Computed values

With PBEsol, we obtain for calcium chromium oxide (CaCr₂O₄) in Imma a hole mass (harmonic mean over directions) of 2.454 m_e, a shear modulus (Hill average) of 44.41 GPa, a Young's modulus (Hill average) of 118.8 GPa, a largest spin moment on one atom of 2.256 μB and a Poisson's ratio (Hill average) of 0.337. As measured, CaCr2O4 (Pnma) has an ordered moment of 2.88 μB (for Cr, 1.5 K, neutron powder diffraction).
Calculations on gallium aluminum nitride (GaAlN₂) in R3m with AM05 yield a hole mass (harmonic mean over directions) of 0.496 m_e.
Calculations on lithium silver oxide (LiAg₇O₄) in R3̄m with mBJ yield a hole mass (harmonic mean over directions) of 0.734 m_e.
With rSCAN, we obtain for Cu₄OS in P4̄3m a hole mass (harmonic mean over directions) of 0.409 m_e.
Calculations on Si₃CO₈ in C2 ((001) plane strained biaxially by -0.75%) with PBE+D3 yield a hole mass (harmonic mean over directions) of 2.159 m_e.
With optB88-vdW, we obtain for Bi4Ti3O12 in C2/m (at 12 GPa) a hole mass (harmonic mean over directions) of 1.587 m_e.
With PBEsol+D3(BJ), we obtain for indium gallium phosphide (InGa₂P₃) in P3m1 a hole mass (harmonic mean over directions) of 0.205 m_e.
Calculations on RbPbI₂Br in P4/mmm with PBE yield a hole mass (harmonic mean over directions) of 0.090 m_e.
Calculations on Mg7SeTe6 in R-3m (+2.4% biaxial strain in the (0001) plane) with PBE yield a hole mass (harmonic mean over directions) of 0.262 m_e, an energy relative to the unstrained cell of 8.760 meV/atom and a mean in-plane stress, positive in tension of 2.203 GPa.
With GLLB-SC, we obtain for SiO₂ in P6₂22 ((101̄0) plane strained biaxially by +1.6%) (remark: doubtful) a hole mass (harmonic mean over directions) of 4.037 m_e.
Calculations on löllingite-type RuAs₂ (+1.5% axial strain in the [010] direction) with PBE+SOC yield a hole mass (harmonic mean over directions) of 0.287 m_e, an energy relative to the unstrained cell of 3.866 meV/atom and a uniaxial stress, positive in tension of 4.761 GPa.
With PBE+rVV10L, we obtain for CsTlHBr in P4mm a hole mass (harmonic mean over directions) of 0.754 m_e.